Within LDA, Ge5Si2C (P3m1) (-1% biaxial strain in the (0001) plane) is found to have a density of states N(E) averaged over approximately EF ± 0.2 eV of 0.092 states/eV per atom, an E_strained − E_unstrained of 2.604 meV/atom and a mean in-plane stress (negative in compression) of -2.090 GPa.
Within PBEsol, InAuSb₂ (#115) is found to have a density of states N(E) averaged over approximately EF ± 0.2 eV of 0.488 states/eV per atom and an average vF of 6.926 10⁵ m/s.
VMoN₂ (#187) ((0001) biaxial strain, ε = -1.5%) was studied in PBEsol, where its density of states N(E) averaged over approximately EF ± 0.2 eV equals 0.478 states/eV per atom, its E_strained − E_unstrained equals 9.302 meV/atom and its mean in-plane stress (negative in compression) equals -11.11 GPa.
Within PBEsol, BaTiNi₂Sb₂ (#160) (uniaxial [0001] strain of -1%) is found to have a density of states N(E) averaged over approximately EF ± 0.2 eV of 0.398 states/eV per atom, an E_strained − E_unstrained of 0.640 meV/atom and an axial stress under uniaxial loading (tensile positive) of -0.788 GPa.
As measured, Fe3Si (Fm-3m) has an ordered moment of 1.35 μB (DO3 ordered, for Fe, polarized neutron diffraction). Fe₃Si (#225) was studied in PBE, where its density of states N(E) averaged over approximately EF ± 0.2 eV equals 0.748 states/eV per atom, its average vF equals 2.599 10⁵ m/s, its spin polarization ratio near the Fermi energy equals -12.16 % and its maximum atom-resolved spin moment equals 2.509 μ_B.
SbPbS₂ (#194) was studied in PBE+SOC (remark: doubtful), where its density of states N(E) averaged over approximately EF ± 0.2 eV equals 0.325 states/eV per atom.
HfTiSi₂ (#31) (uniaxial [100] strain of +1%) was studied in PBEsol, where its density of states N(E) averaged over approximately EF ± 0.2 eV equals 0.266 states/eV per atom, its E_strained − E_unstrained equals 0.939 meV/atom and its axial stress under uniaxial loading (tensile positive) equals 2.063 GPa.
Within PBEsol, BaAg₂As₂ (#139) is found to have a density of states N(E) averaged over approximately EF ± 0.2 eV of 0.413 states/eV per atom.
Within r2SCAN, TaNbCo₆ (#225) (remark: doubtful: the average over energy may be far from the value at the Fermi level itself, and can even change the other way) is found to have a density of states N(E) averaged over approximately EF ± 0.2 eV of 0.733 states/eV per atom.
Within r2SCAN, a 2D sheet of MnCrS₂Br₂ is found to have a density of states N(E) averaged over approximately EF ± 0.2 eV of 0.292 states/eV per atom, a spin polarization ratio near the Fermi energy of 100 % and a maximum atom-resolved spin moment of 3.721 μ_B.
Within r2SCAN, TaNbN₂ (#25) ((010) biaxial strain, ε = +2%) (remark: doubtful) is found to have a density of states N(E) averaged over approximately EF ± 0.2 eV of 0.037 states/eV per atom.
Within PBE, LiSc₂Ga₂ (#127) ((100) biaxial strain, ε = +1.2%) is found to have a density of states N(E) averaged over approximately EF ± 0.2 eV of 0.759 states/eV per atom, an E_strained − E_unstrained of 1.687 meV/atom and a mean in-plane stress (negative in compression) of 1.257 GPa.
TiSi (#65) ((100) biaxial strain, ε = +2%) was studied in PBEsol, where its density of states N(E) averaged over approximately EF ± 0.2 eV equals 0.576 states/eV per atom and its mean in-plane stress (negative in compression) equals 3.808 GPa.
Within r2SCAN, Pd₃PtGe₂Si₂ (#6) ([100] axis strained by +1%, remaining dimensions unchanged) is found to have a density of states N(E) averaged over approximately EF ± 0.2 eV of 0.245 states/eV per atom.
dyscrasite (Ag₃Sb) (#25) ((001) biaxial strain, ε = +0.5%) was studied in PBEsol, where its density of states N(E) averaged over approximately EF ± 0.2 eV equals 0.282 states/eV per atom, its average vF equals 9.578 10⁵ m/s, its E_strained − E_unstrained equals 0.288 meV/atom and its mean in-plane stress (negative in compression) equals 0.506 GPa.
HfTi₃N₄ (#123) ((100) biaxial strain, ε = +3%) was studied in PBE, where its density of states N(E) averaged over approximately EF ± 0.2 eV equals 0.440 states/eV per atom, its E_strained − E_unstrained equals 28.39 meV/atom and its mean in-plane stress (negative in compression) equals 14.32 GPa.
rock-salt AlSb (Fm-3m) was studied in TPSS, where its density of states N(E) averaged over approximately EF ± 0.2 eV equals 0.568 states/eV per atom, its average vF equals 8.825 10⁵ m/s and its ΔE relative to the ZB phase equals 184.8 meV/atom.
Within r2SCAN, CaSi₂ (#164) (constrained to the BaSi₂ lattice) is found to have a density of states N(E) averaged over approximately EF ± 0.2 eV of 0.149 states/eV per atom.
Within AM05, SiGe (I-4m2) is found to have a density of states N(E) averaged over approximately EF ± 0.2 eV of 0.360 states/eV per atom and an average vF of 13.31 10⁵ m/s.
Experiment gives Ti (P63/mmc) a Young's modulus of 120 GPa (typical value). Experiment gives Ti (alpha, hcp, P63/mmc) a shear modulus of 44 GPa (commercially pure). face-centered cubic Ti was studied in LDA, where its density of states N(E) averaged over approximately EF ± 0.2 eV equals 1.586 states/eV per atom, its average vF equals 3.780 10⁵ m/s, its Hill-averaged shear modulus GH equals 28.65 GPa, its Young's modulus (Voigt–Reuss–Hill average) equals 79.89 GPa, its C11 equals 138.3 GPa and its C12 equals 119.6 GPa.
Within PW91, TiCoCuAl (#99) is found to have a density of states N(E) averaged over approximately EF ± 0.2 eV of 0.696 states/eV per atom and an average vF of 3.006 10⁵ m/s.
WTaSe4 (P-6m2) was studied in LDA, where its density of states N(E) averaged over approximately EF ± 0.2 eV equals 0.448 states/eV per atom.
Within LDA, Au2GaBSi2 (P-6m2) is found to have a density of states N(E) averaged over approximately EF ± 0.2 eV of 0.235 states/eV per atom.
Ta2AuAg (Pmmm) was studied in WC, where its density of states N(E) averaged over approximately EF ± 0.2 eV equals 0.783 states/eV per atom and its average vF equals 4.797 10⁵ m/s.